| formula | symmetry | system | theory | remark | ω_max(Γ) [cm⁻¹] | experiment |
|---|---|---|---|---|---|---|
| CSi2O6 | C2 | - | vdW-DF-C09 | without LO-TO splitting | 1135 | - |
| YGaP2 | P3m1 | - | PET-OMat-S (machine-learned potential) | without LO-TO splitting | 332 | - |
| Sb2FeNiS2 | Pm | - | PET-OMat-S (machine-learned potential) | without LO-TO splitting | 305 | - |
| hexagonal WN | P-6m2 | -1.5% [11-20] uniaxial strain | GGA-PBE | without LO-TO splitting | 462 | - |
| PbBi2TiO6 | R3 | +2% biaxial strain in the (0001) plane, other dimensions held | GGA-PBEsol | without LO-TO splitting | 586 | - |
| NaO | P-62m | biaxially strained by -0.8% in the (11-20) plane | GGA-PBE | without LO-TO splitting | 834 | unstrained NaO (P-62m): highest zone-centre phonon = 794 cm⁻¹ (powder, Raman) |
| Pd6GeSi2 | P-6 | - | MACE-MPA-0 (machine-learned potential) | without LO-TO splitting | 347 | - |
| HfZr4N5 | I4/m | - | MACE-MPA-0 (machine-learned potential) | without LO-TO splitting | 482 | - |